Crystal & Space group & Case & experiment & Functional & Remark & Result \\
\hline
K2AgTaS4 & Fddd & - & a = 5.929, b = 13.197, c = 22.645 Å (diffraction, on the paper's own axes) & r²SCAN & - & density 3.663 g/cm^3; average distance from each atom to its closest neighbor 2.588 Å; a-axis length 5.943 Å; b 13.30 Å; lattice constant c 22.73 Å; average nearest-neighbor distance at the 8-coordinate K site 3.497 Å \\
monoclinic cobalt diantimonide & P2_1/c & - & density = 8.37 g/cm³ (arsenopyrite, 298 K), a = 6.508, b = 6.388, c = 6.543 Å (powder, on the paper's own axes) & PBEsol & - & density 8.562 g/cm^3; average distance from each atom to its closest neighbor 2.501 Å; a-axis length 6.438 Å; b 6.323 Å; lattice constant c 6.479 Å; lattice parameter β (conventional cell) 117.2 ° \\
GaIn3PSb2As & Pm & - & - & r²SCAN & - & density 5.398 g/cm^3; average distance from each atom to its closest neighbor 2.568 Å; a-axis length 7.136 Å; b 4.357 Å; lattice constant c 7.554 Å; lattice parameter β (conventional cell) 90.19 ° \\
InNiAu2Sn2 & Immm & - & - & PBEsol & - & density 11.58 g/cm^3; average distance from each atom to its closest neighbor 2.737 Å; a-axis length 3.305 Å; b 4.275 Å; lattice constant c 16.34 Å; average nearest-neighbor distance at the 8-coordinate Ni site 2.677 Å \\
Ca2TiSnO6 & P4/mmm & - & - & PBE & - & density 4.521 g/cm^3; average distance from each atom to its closest neighbor 2.113 Å; a-axis length 3.985 Å; lattice constant c 7.928 Å; average nearest-neighbor distance at the 12-coordinate Ca site 2.814 Å \\
SnO2 (tin(IV) oxide) & C222_1 & - & SnO2 (tetragonal, hexagonal or orthorhombic): density = 6.95 g/cm³ & PBE & - & density 3.552 g/cm^3; average distance from each atom to its closest neighbor 1.953 Å; a-axis length 5.737 Å; b 10.04 Å; lattice constant c 9.781 Å; average nearest-neighbor distance at the 4-coordinate Sn site 1.962 Å \\
Ti2CuAl & P4/mmm & - & - & PBE & - & density 5.050 g/cm^3; average distance from each atom to its closest neighbor 2.756 Å; a-axis length 3.897 Å; lattice constant c 4.032 Å; average nearest-neighbor distance at the 12-coordinate Ti site 2.788 Å \\
AlW6 & Fmmm & - & - & PBE & - & density 16.77 g/cm^3; average distance from each atom to its closest neighbor 2.729 Å; a-axis length 3.192 Å; b 4.504 Å; lattice constant c 31.14 Å; average nearest-neighbor distance at the 8-coordinate Al site 2.731 Å \\
ordered Ti0.5Zr0.5C & P6_3mc & - & - & PBEsol & - & density 5.265 g/cm^3; average distance from each atom to its closest neighbor 2.055 Å; a-axis length 3.667 Å; lattice constant c 8.836 Å; average nearest-neighbor distance at the 4-coordinate Zr site 2.208 Å \\
Sn2ScIn & Fm-3m & - & - & PBE & - & density 6.375 g/cm^3; average distance from each atom to its closest neighbor 3.227 Å; a-axis length 7.452 Å; average nearest-neighbor distance at the 8-coordinate Sc site 3.227 Å \\
Ag3Cu3Sn2 & R-3m & - & - & PBE & - & density 9.077 g/cm^3; average distance from each atom to its closest neighbor 2.706 Å; a-axis length 4.596 Å; lattice constant c 22.55 Å; average nearest-neighbor distance at the 8-coordinate Ag site 2.886 Å \\
Sn2HfGeSb4 & Cm & - & - & PBE & - & density 5.506 g/cm^3; average distance from each atom to its closest neighbor 2.746 Å; a-axis length 12.07 Å; b 8.020 Å; lattice constant c 7.199 Å; lattice parameter β (conventional cell) 122.4 ° \\
SnMo3Se2Te6 & Cm & - & - & rev-vdW-DF2 & - & density 7.097 g/cm^3; average distance from each atom to its closest neighbor 2.672 Å; a-axis length 28.29 Å; b 3.519 Å; lattice constant c 6.398 Å; lattice parameter β (conventional cell) 102.2 ° \\
Sc3LuN & Pm-3m & - & - & PBEsol & - & density 5.688 g/cm^3; average distance from each atom to its closest neighbor 2.467 Å; a-axis length 4.556 Å; average nearest-neighbor distance at the 12-coordinate Lu site 3.221 Å \\
LaLuAl2O6 & P4/mmm & - & - & PBE & - & density 7.336 g/cm^3; average distance from each atom to its closest neighbor 2.023 Å; a-axis length 5.304 Å; lattice constant c 3.733 Å; average nearest-neighbor distance at the 12-coordinate Lu site 2.625 Å \\
BaSc2HfO6 & R32 & - & - & PBE & - & density 6.169 g/cm^3; average distance from each atom to its closest neighbor 2.071 Å; a-axis length 5.728 Å; lattice constant c 14.26 Å \\
Ti2MnRu & P4/mmm & - & - & PBE & - & density 7.487 g/cm^3; average distance from each atom to its closest neighbor 2.614 Å; a-axis length 3.031 Å; lattice constant c 6.078 Å; average nearest-neighbor distance at the 8-coordinate Ru site 2.655 Å \\
MnS (manganous sulfide) & Fm-3m & - & density = 3990 kg/m³ (298 K), a = 5.223 Å (rock salt, 298 K, X-ray diffraction) & PBEsol & not the ground state & density 4.719 g/cm^3; average distance from each atom to its closest neighbor 2.483 Å; a-axis length 4.966 Å; average nearest-neighbor distance at the 6-coordinate Mn site 2.483 Å \\
Sc2GeSiO7 & C2/m & C2/m order with 100% unlike pairs & - & PBEsol & - & density 3.820 g/cm^3; average distance from each atom to its closest neighbor 1.757 Å; a-axis length 10.39 Å; b 8.622 Å; lattice constant c 6.486 Å; lattice parameter β (conventional cell) 115.1 ° \\
ordered ZnTe0.25Se0.75 & P-43m & - & - & r²SCAN & - & density 5.383 g/cm^3; average distance from each atom to its closest neighbor 2.489 Å; a-axis length 5.780 Å; average nearest-neighbor distance at the 4-coordinate Zn site 2.504 Å \\
HfVMnOs & F-43m & - & - & PBE & - & density 13.38 g/cm^3; average distance from each atom to its closest neighbor 2.674 Å; a-axis length 6.176 Å; average nearest-neighbor distance at the 8-coordinate Hf site 2.674 Å \\
CaSrTi2O6 & P4mm & - & - & PBEsol & - & density 4.550 g/cm^3; average distance from each atom to its closest neighbor 2.033 Å; a-axis length 3.860 Å; lattice constant c 7.823 Å; average nearest-neighbor distance at the 8-coordinate Sr site 2.692 Å \\
ZrGeSi2Se8 & I-4 & - & - & PBEsol & - & density 5.390 g/cm^3; average distance from each atom to its closest neighbor 2.384 Å; a-axis length 6.065 Å; lattice constant c 14.27 Å; avg. 1NN shell distance (Se site) 2.320 Å \\
Ge3N2 & R3m & - & - & PBE & - & density 5.789 g/cm^3; average distance from each atom to its closest neighbor 2.137 Å; a-axis length 3.026 Å; lattice constant c 26.69 Å; avg. 1NN shell distance (Ge site) 2.419 Å \\